DFT results

[rev-vdW-DF2] ZrTiSi₂ [#31], (100) surface plane, thickness t = 7.4 Å: DOS near EF (about ±0.2 eV) = 0.620 states/eV per atom
[DFT-PBE] HfZrTiN₃ [#44], (010) surface plane, thickness t = 6.7 Å: workfunction = 2.18 eV
[DFT (LDA)] BiSb₃Se₂Te₄ [#8], sheet, thickness of 3 layers (remark: doubtful): E_vac − E_CBM = 4.79 eV
[DFT-PBEsol] InN [F-43m], (110) surface, 8.8 Å film: theoretical Eg = 0.45 eV; vs measured: bulk InN (zincblende, F-43m): band gap 0.61 eV (direct)
[DFT-PBEsol] Te [Pm-3m], (111) surface, 3.6 Å film: surface formation energy = 0.56 J/m²
[PET-OMAD-S (machine-learned potential)] Cu₂BrCl [#8]: V/N = 20.1 Å3/atom
[DFT-PBEsol] WMoSTe₃ [#156], vanadium replacing molybdenum, sublattice concentration 1/4 (remark: doubtful: the moment doesn't fit the electron count, so bands are partly filled on this k-mesh): theoretical energy gap between occupied and unoccupied states = 0.000 eV
[DFT-r2SCAN] G-phase MnAl₁₂, (001) surface plane, thickness t = 3.7 Å: surface formation energy = 1.15 J/m²
[DFT (LDA)] TiPdSi2 [Pmc21], (010) surface, 4.8 Å film (remark: doubtful: it includes the strain energy of another functional's geometry): surface formation energy = 1.70 J/m²
[DFT (LDA)] ZrSSe [#12], sheet, thickness 1 layer: ionization potential (IP) = 6.13 eV
[PBE0@PBE] Bi₄SeTe₅ [#6], sheet, thickness of 2 layers: theoretical Eg = 1.40 eV
[PBE+D3(BJ)] MgCdPbO₄ [#74] (remark: doubtful: it includes the strain energy of another functional's geometry): E_form = -1.40 eV per atom
[DFT-PBE] LuSc₂N₃ [#71]: lattice parameter along the a axis = 3.254 angstrom, lattice parameter b = 4.614 angstrom, lattice parameter c = 9.766 angstrom, density = 6.950 g/cm³, average nearest-neighbor distance = 2.273 angstrom, closest atom–atom distance = 2.256 angstrom
[DFT-PBEsol] CoCuSi₂ [#26], (010) surface plane, thickness t = 11.3 Å: surface formation energy = 1.88 J/m²
[revPBE+D3] Sb₄S₃Se₃ [#26], sheet, thickness 1 layer (remark: doubtful): E_vac − E_CBM = 3.93 eV
[DFT-PBEsol] HfZrSi₂C₄ [#8]: average distance between Hf and its 4 nearest neighbours = 2.178 angstrom, average distance between Zr and its 4 nearest neighbours = 2.187 angstrom
[DFT-PBE] hexagonal lanthanum(III) oxide, nitrogen replacing oxygen (6-fold site), 1-in-18 doping, with +1% equibiaxial strain parallel to (0001): highest spin magnetic moment among all atomic sites = 0.531 Bohr magnetons
[DFT-PBEsol] Cd₃Hg₃Se₅Te [#156]: Voigt–Reuss–Hill shear modulus = 13.90 GPa, Young's modulus (Voigt–Reuss–Hill average) = 38.12 GPa, elastic stiffness constant C11 = 69.01 GPa, elastic stiffness constant C12 = 43.14 GPa, elastic stiffness constant C13 = 35.28 GPa
[DFT (LDA)] zircon-type hafnium orthosilicate, (110) surface plane, thickness t = 4.6 Å (remark: doubtful: it includes the strain energy of another functional's geometry): surface formation energy = 1.79 J/m²
[LAK] Cd₅S₂SeTe₂ [#160], (112̄0) surface plane, thickness t = 8.7 Å: E_vac − E_CBM = 3.88 eV
[WC] NiAs-type SnCu, (101̄0) surface plane, thickness t = 7.1 Å: workfunction = 4.12 eV
[TPSS] aluminium nitride: theoretical width of the largest electronic gap close to EF = 4.281 eV, theoretical energy gap between occupied and unoccupied states = 4.281 eV; vs measured: band gap 6.2 eV (2H, direct)
[DFT-PBE] TaNbBi2 [Imm2], (010) surface, 5.8 Å film: average nearest-neighbor distance = 2.875 angstrom, film thickness (nucleus to nucleus) = 4.940 angstrom, closest atom–atom distance = 2.734 angstrom
[DFT-PBE] In₂GaPAs₂ [#44], (100) surface plane, thickness t = 8.4 Å: average nearest-neighbor distance = 2.480 angstrom, film thickness (nucleus to nucleus) = 6.955 angstrom, closest atom–atom distance = 2.368 angstrom
[DFT-r2SCAN] HfZrSi₂, (100) film, slab thickness of about 11 Å, indexed in the ordered cell, Zr atoms nearest the surface replaced with Ti: workfunction = 3.96 eV
[DFT-r2SCAN] MnFeNi [P3m1], neutral Ni vacancy, 27-atom cell (remark: doubtful: the cells may be in different spin or electronic states, so their differences needn't come from the stated change): DOS near EF (about ±0.4 eV) = 0.911 states/eV per atom, cell spin magnetic moment = 56.65 Bohr magnetons
[SevenNet-l3i5 (machine-learned potential)] CaMn₅S₆ [#12], (100) surface plane, thickness t = 5.5 Å (remark: not the ground state): surface formation energy = 0.60 J/m²
[DFT-PBEsol] GaSc₂Al₃N₆ [#38], oxygen replacing nitrogen (site 4 of 6), sublattice concentration 1/12: lattice parameter along the a axis = 4.296 angstrom, lattice parameter b = 4.263 angstrom, lattice parameter c = 12.60 angstrom, mean distance between the dopant and its 6 nearest neighbours = 2.181 angstrom, ΔV/V (per-atom volumes) = 0.317 %
[DFT-PBE] aluminium antimonide, (110) surface plane, thickness t = 13.1 Å: theoretical smallest valence-to-conduction band gap at the same k-point = 1.215 eV; vs measured: AlSb (F-43m): smallest direct gap 2.22 eV (single crystal, 300 K, p-type, electroreflectance)
[PBEsol+D3] zinc(II) oxide, (101̄0) surface plane, thickness t = 11.4 Å: ionization potential (IP) = 5.89 eV; vs measured: ionisation energy 7.82 eV ((10-10) face)
[HSE06@PBE] wurtzite beryllia, (112̄0) surface plane, thickness t = 10.8 Å: E_vac − E_CBM = 1.02 eV; vs measured: BeO (P63mc): electron affinity 1.5 eV
[DFT-PBEsol] Mg₂GeHfO₆ [#146], neutral magnesium vacancy (site 2 of 2), 40-atom supercell, elemental reference states: energy of formation = 8.86 eV